Ba<sub>2</sub>SrTi<sub>3</sub>O<sub>9</sub> in No. 38, -4.5% biaxial strain parallel to (010), zero out-of-plane strain
functional: DFT (PBEsol)
average nearest-neighbor distance: 2.062 Å
minimum first-shell coordination distance d<sub>min</sub> of Ba: 2.686 Å
distance from barium to the furthest atom in its first coordination sphere: 2.856 Å

NpP in Fm-3m
functional: SevenNet-0 (machine-learned potential)
G<sub>H</sub>: 37.80 GPa
Young's modulus (Voigt–Reuss–Hill average): 96.37 GPa
elastic stiffness constant C<sub>11</sub>: 170.5 GPa
elastic stiffness constant C<sub>12</sub>: 21.77 GPa
elastic stiffness constant C<sub>44</sub>: 23.16 GPa
ν<sub>VRH</sub>: 0.275

Zr<sub>7</sub>W<sub>6</sub>O<sub>30</sub> in No. 143
functional: MACE-MPA-0 (machine-learned potential)
softest optical mode frequency at q = 0 (negative if unstable): -32.72 cm^-1

SrCu<sub>3</sub>O<sub>4</sub> in No. 65
functional: DFT (PBEsol)
remark: without LO-TO splitting
highest-frequency Γ mode without LO–TO splitting: 553 cm^-1

RbKSc<sub>2</sub>S<sub>4</sub> in No. 187
functional: PET-MAD-S 1.6+D3(BJ) (machine-learned potential)
G<sub>H</sub>: 35.61 GPa
Young's modulus (Voigt–Reuss–Hill average): 87.49 GPa
elastic stiffness constant C<sub>11</sub>: 102.9 GPa
elastic stiffness constant C<sub>12</sub>: 31.37 GPa
elastic stiffness constant C<sub>13</sub>: 27.34 GPa
elastic stiffness constant C<sub>33</sub>: 105.1 GPa

Mg<sub>2</sub>AgCl<sub>5</sub> in No. 63
functional: vdW-DF2
average electron effective mass: 0.45 m_0

RbMgCrI<sub>6</sub> in No. 149
functional: DFT (PBEsol)
average volume per atom: 41.1 Å³ per atom

Pr<sub>2</sub>SeH<sub>4</sub> in No. 166
functional: DFT (r2SCAN)
calculated VBM–CBM gap: 0.00 eV

ordered Sn<sub>0.5</sub>Ge<sub>0.5</sub> in No. 12, biaxially strained by -2.4% in the (010) plane
functional: GFN1-xTB (tight binding)
average volume per atom: 18.9 Å³ per atom

SrCu3Ge4O12 in Im-3
functional: MGGAC
net magnetization: 0.15 μB per atom

Cd<sub>3</sub>Zn<sub>2</sub>Te<sub>4</sub>Se in No. 8
functional: DFT (PBEsol)
average volume per atom: 30.2 Å³ per atom

InSeBr in P63mc
functional: PET-OMAD-S+D3(BJ) (machine-learned potential)
average volume per atom: 26.2 Å³ per atom

Sr<sub>3</sub>Bi<sub>2</sub>Se<sub>6</sub> in No. 166, +2.4% uniaxial deformation along [1-100], cell otherwise fixed
functional: rev-vdW-DF2
calculated E<sub>g</sub>^dir: 0.553 eV

K<sub>2</sub>NaBi in No. 194
functional: PET-MAD-S 1.6 (machine-learned potential)
bulk elastic modulus: 12 GPa

MoIr3 in P63/mmc, +1.5% uniaxial strain along [1-100]
functional: DFT (PBEsol)
average volume per atom: 14.3 Å³ per atom
expt.: unstrained MoIr3 (P63/mmc): volume = 14.29 Å³/atom (diffraction)

Zr<sub>7</sub>Cr<sub>6</sub> in No. 166, with the lattice vectors of Ta<sub>7</sub>Cr<sub>6</sub>
functional: DFT (PBEsol)
mean density of states in a window of roughly ±0.4 eV centred on E<sub>F</sub>: 1.040 states/eV per atom

LuAgMo<sub>2</sub>O<sub>8</sub> in No. 164, at a pressure of 15 GPa
functional: DFT (r2SCAN)
average volume per atom: 13.8 Å³ per atom

Ge7Si in Cm
functional: DFT (r2SCAN)
lattice constant a: 13.22 Å
unit cell dimension b: 3.992 Å
c: 6.901 Å
ρ: 4.966 g/cm³
average nearest-neighbor distance: 2.427 Å
angle between the a and c axes of the conventional cell: 100.1 deg

C16H28AgN2O2 in C2/c, no. 15
functional: rVV10
remark: without LO-TO splitting
highest-frequency Γ mode without LO–TO splitting: 3126 cm^-1

GdC<sub>2</sub> in No. 12
functional: DFT (PBEsol)
mean density of states in a window of roughly ±0.2 eV centred on E<sub>F</sub>: 0.130 states/eV per atom
spin polarization near the Fermi level: 15.40 %
G<sub>H</sub>: 43.91 GPa
Young's modulus (Voigt–Reuss–Hill average): 116.2 GPa
highest spin moment of any atom: 6.855 Bohr magnetons
ν<sub>VRH</sub>: 0.323

Cr<sub>2</sub>Mn<sub>4</sub>Al<sub>3</sub> in No. 164
functional: DFT (LDA)
mean density of states in a window of roughly ±0.2 eV centred on E<sub>F</sub>: 0.621 states/eV per atom

Mg<sub>2</sub>PtPd<sub>3</sub> in No. 65, biaxially strained by +1.5% in the (001) plane
functional: HSE12s
average volume per atom: 15.5 Å³ per atom

ZrO<sub>2</sub> in No. 152, with the lattice vectors of TiO<sub>2</sub>
functional: GLLB-SC
calculated E<sub>g</sub>^dir: 8.510 eV
expt.: unstrained ZrO2 (monoclinic, P21/c): smallest direct gap = 5.3 eV (electron energy loss spectroscopy)

HgCd3Se2Te2 in R3m, -1% biaxial strain in the (10-10) plane
functional: Stillinger-Weber (force field)
E<sub>strain</sub>: 1.653 meV/atom
average in-plane normal stress (+ tensile, − compressive): -0.867 GPa